According to r²SCAN+U, TaMoO4 (Cmmm) has a maximum magnetic moment on an individual atom of 1.72 μB, a magnetization of 0.00 T and an E(lowest non-FM order) − E(FM) of -72 meV per magnetic atom.

According to r2SCAN, FeAs2O6 (P-31m) has a maximum magnetic moment on an individual atom of 3.51 μB, a magnetization of 0.00 T and an E(lowest non-FM order) − E(FM) of -3 meV per magnetic atom.

At the r2SCAN level, Fe7Ga (I4/mmm) shows a maximum magnetic moment on an individual atom of 2.71 μB, a magnetization of 2.19 T, a magnitude of the spin polarization at the Fermi level of 35 % and an E(lowest non-FM order) − E(FM) of 81 meV per magnetic atom.

According to r2SCAN, BaMnRuP2 (P4/nmm) has a maximum magnetic moment on an individual atom of 3.69 μB, a magnetization of 0.00 T, a magnitude of the spin polarization at the Fermi level of 0.00 % and an E(lowest non-FM order) − E(FM) of -483 meV per magnetic atom.

According to r2SCAN, Cu2MnSn (Fm-3m) has a maximum magnetic moment on an individual atom of 3.99 μB, a magnetization of 0.81 T, a magnitude of the spin polarization at the Fermi level of 21 % and an E(lowest non-FM order) − E(FM) of 102 meV per magnetic atom. As measured, it has an ordered moment of 4.1 μB (Heusler, for Mn) and a saturation moment per atom of 1.02 μB.

According to r2SCAN, Fe2CoSi (P4/nmm) has a maximum magnetic moment on an individual atom of 2.79 μB, a magnetization of 1.53 T, a magnitude of the spin polarization at the Fermi level of 26 % and an E(lowest non-FM order) − E(FM) of 112 meV per magnetic atom. Experimentally, Fe2CoSi (F-43m) has a saturation moment per atom of 1.22 μB (polycrystal, 5 K, SQUID magnetometry at 5 T).

According to r²SCAN+rVV10, PtMo7Se16 (P1) has a maximum magnetic moment on an individual atom of 0.35 μB, a magnetization of 0.00 T and an E(lowest non-FM order) − E(FM) of -13 meV per magnetic atom.

According to r²SCAN+rVV10, EuBiO2Br2 (P4mm) (remark: the magnetic order is undecided) has a maximum magnetic moment on an individual atom of 6.04 μB, a magnetization of 0.57 T, a magnitude of the spin polarization at the Fermi level of 97 % and an E(lowest non-FM order) − E(FM) of 1 meV per magnetic atom.

According to r²SCAN+rVV10, NiPSe3 (C2/m) has a maximum magnetic moment on an individual atom of 1.32 μB, a magnetization of 0.00 T and an E(lowest non-FM order) − E(FM) of -63 meV per magnetic atom.

According to r2SCAN, LuMn6Sn6 (P6/mmm) has a maximum magnetic moment on an individual atom of 3.61 μB, a magnetization of 0.00 T, a magnitude of the spin polarization at the Fermi level of 0.00 % and an E(lowest non-FM order) − E(FM) of -8 meV per magnetic atom. Experimentally, it has an ordered moment of 2.15 μB (for Mn, roughly, at 2 K, by neutron diffraction).

At the r²SCAN+D4 level, VSe5 (Cmcm) shows a maximum magnetic moment on an individual atom of 1.23 μB, a magnetization of 0.00 T, a magnitude of the spin polarization at the Fermi level of 0.00 % and an E(lowest non-FM order) − E(FM) of -8 meV per magnetic atom.

At the r2SCAN level, Zn7Be8ReS16 (P1) (remark: the magnetic order is undecided) shows a maximum magnetic moment on an individual atom of 0.41 μB, a magnetization of 0.02 T and an E(lowest non-FM order) − E(FM) of -1 meV per magnetic atom.